Benchmark for C14H20CuF12N2O2 (P2/c)

Volume
- lab: 10.31 Å³/atom (295 K, diffraction)
- calculated, rVV10: 9.523 Å³/atom
- calculated, r2SCAN+D4: 9.611 Å³/atom
- calculated, r2SCAN+D3(BJ)-ATM: 9.671 Å³/atom
- calculated, SevenNet-0+D3(BJ) (machine-learned potential): 9.424 Å³/atom
- calculated, SevenNet-l3i5+D3(BJ) (machine-learned potential): 9.566 Å³/atom
- calculated, LDA: 8.892 Å³/atom
- calculated, r2SCAN+D3(BJ): 9.535 Å³/atom
- calculated, HSE06+D3: 9.56 Å³/atom